Simulation summary

Cs2AgInCl6 double perovskite (space group Fm-3m) (at 1.5 GPa) was studied in DFT-PBE (remark: doubtful), where its static dielectric constant equals 9.4.

ScIn3Ga2N6 (space group Cm) was studied in DFT-PBEsol, where its mean electron effective mass equals 0.12 m_e.

alpha-stannous pyrophosphate was studied in revPBE (remark: doubtful: it includes the strain energy of another functional's geometry), where its formation energy equals -1.77 eV/atom.

Within r2SCAN+rVV10, SnGe3 (space group No. 187) is found to have a volume of 25.6 Å³/atom.

Measurements on Al0.5Ga1.5O3 (alloy, monoclinic beta, C2/m) find a band gap of 5.15 eV (film, XPS energy loss onset). AlGa3O6 (space group No. 146) (-1.6% isotropic strain within the (10-10) plane) was studied in mBJ, where its calculated band gap equals 5.52 eV.

Within rVV10, Sn2SSe (space group No. 38) (external pressure of 2 GPa) is found to have a volume of 25.5 Å³/atom.

La2Au4GaSb (space group No. 166) (-2.4% isotropic strain within the (10-10) plane) was studied in PET-MAD-S 1.6 (machine-learned potential), where its volume equals 23.7 Å³/atom.

Within MACE-MPA-0 (machine-learned potential), CsCl-type lithium auride is found to have a volume of 15.4 Å³/atom.

Within revPBE, FeCo2Ni (space group P4mm) is found to have a calculated band gap of 0.00 eV.

Within DFT-PBEsol, PbCd5S2Se4 (space group No. 8) is found to have a formation energy of -0.51 eV/atom.

Experimentally, NbN (hexagonal epsilon, P63/mmc) has a bulk modulus of 373 GPa (ceramic, 300 K, ultrasonic measurements). Within DFT-PBE, δ′-NbN (space group P63/mmc) is found to have a bulk modulus of 316 GPa.

Within PET-OMat-S (machine-learned potential), Hf4ZrC2N3 (space group Imm2) (+1.5% biaxial strain in the (001) plane) is found to have a volume of 12.4 Å³/atom.

GaBN2 (space group No. 160) (external pressure of 20 GPa) was studied in DFT-r2SCAN, where its lattice constant a equals 2.816 Å, its lattice constant c equals 14.06 Å, its density equals 5.597 g/cm³, its mean distance to the nearest neighbour equals 1.619 Å, its shortest distance from B to its first shell of neighbours equals 1.474 Å and its longest distance from B to its first shell of neighbours equals 1.474 Å.

A nanosheet of Pb2SSe (uniaxially strained in-plane by +2%, normal to a shortest lattice vector) was studied in DFT-r2SCAN (remark: doubtful), where its ionization energy equals 4.56 eV.

IrPtSi2 (space group No. 26) (shear strain of +1.8% between the [010] and [100] directions) was studied in PET-MAD-S 1.6 (machine-learned potential), where its energy relative to the unstrained cell equals 1.849 meV/atom and its shear stress equals 2.248 GPa.

Within DFT-PBE, CoCu2 (space group No. 225) is found to have a formation energy of 0.68 eV/atom.

Within GW (G₀W₀@PBE), Hf3ZrO8 (space group No. 115) (-1.2% isotropic strain within the (001) plane) is found to have a calculated smallest direct gap of 6.107 eV.

Within PBE+D3(BJ), SnO (space group Cmc21) (at 6 GPa) is found to have a longest distance from O to its first shell of neighbours of 2.398 Å and a change in volume of -11.76 %.

ZnCd3O4 (space group No. 215) (+1% isotropic strain within the (001) plane) was studied in PET-OMat-S+D3(BJ) (machine-learned potential), where its energy relative to the unstrained cell equals 0.614 meV/atom and its mean in-plane stress, positive in tension equals 0.630 GPa.

Within rev-vdW-DF2, Mo4STe7 (space group No. 8) (+2% isotropic strain within the (001) plane) is found to have a lattice constant a of 29.17 Å, a lattice constant b of 3.555 Å, a lattice constant c of 5.994 Å, a density of 7.164 g/cm³, a mean distance to the nearest neighbour of 2.651 Å and a shortest distance from Te to its first shell of neighbours of 2.714 Å.

When Mg2Pb (Fm-3m) is measured, the bulk modulus is 38.6 GPa (Voigt average from measured stiffnesses). antifluorite magnesium plumbide was studied in DFT-PBEsol, where its bulk modulus equals 39 GPa.

Ga2NP (space group No. 187) was studied in DFT-PBEsol (remark: doubtful), where its density of states within about 0.2 eV of the Fermi level equals 0.083 states/eV per atom.

selenium (Se) (space group No. 55) was studied in DFT (LDA) (remark: doubtful), where its mean Fermi velocity equals 11.86 10⁵ m/s.

Within SCAN, Al5NP4 (space group No. 44) (remark: doubtful: it includes the strain energy of another functional's geometry) is found to have a formation energy of -0.79 eV/atom.